First-principles data

Compound  Symmetry  Case  experiment  Theory  Remark  Result
Heusler Pd2ZrAl  Fm-3m  -  a = 6.39 Å (L2_1, polycrystal, powder XRD Rietveld)  revTPSS  -  a-axis length 6.396 Å
c-In2O3  -  -  bulk modulus = 178.9 GPa (cubic)  r²SCAN0  -  bulk modulus K 187 GPa
Cs3Bi2Br9  P-3m1  -  a = 7.967, c = 9.842 Å (layered vacancy-ordered perovskite, 300 K, powder XRD)  HSE06 hybrid DFT  -  a-axis length 8.138 Å; cell parameter along the c axis 10.035 Å
Rb4Ge(P2Se6)2  Pca21  on the r2SCAN+rVV10 structure  Rb4Ge(P2Se6)2 (orthorhombic): band gap = 2.0 eV  HLE17  -  calculated electronic band gap 1.5 eV
Fe2(SeO3)3  P63/m  -  a = 7.872, c = 7.326 Å (single crystal, single-crystal X-ray diffraction)  revPBE  -  a-axis length 8.347 Å; cell parameter along the c axis 7.598 Å
cubic perovskite TiBaO3  -  -  band gap = 3.41 eV (thermal gap from high-temperature equilibrium conductivity (above 600 C), conductivity minimum vs PO2)  HSE06+D3  -  calculated smallest direct band-gap energy Eg,dir 3.36 eV
CsTa3O12Se2  P-3m1  at the r2SCAN geometry  -  evGW0  -  calculated smallest direct band-gap energy Eg,dir 5.01 eV
half-Heusler SnNiHf  F-43m  -  band gap = 0.22 eV (half-Heusler, approximate, undoped)  DFT (PBEsol)  -  calculated electronic band gap 0.4 eV
barringerite (Fe2P)  -  -  saturation moment per atom = 0.98 μB (hexagonal)  PBE0  in its own antiferromagnetic order  magnetization M 0.0 μ_B/atom
BiPdLa  F-43m  -  -  r2SCAN meta-GGA  -  C33 133 GPa; C44 29.7 GPa; C66 29.7 GPa
delafossite FeCuO2  -  -  a = 3.035, c = 17.156 Å (single crystal)  r²SCAN+D4  -  a-axis length 3.018 Å; cell parameter along the c axis 17.065 Å
paraelectric RbH2PO4  I-42d  -  a = 7.58, c = 7.28 Å (H2_2 (KH2PO4 type))  AM05  -  a-axis length 7.692 Å; cell parameter along the c axis 7.318 Å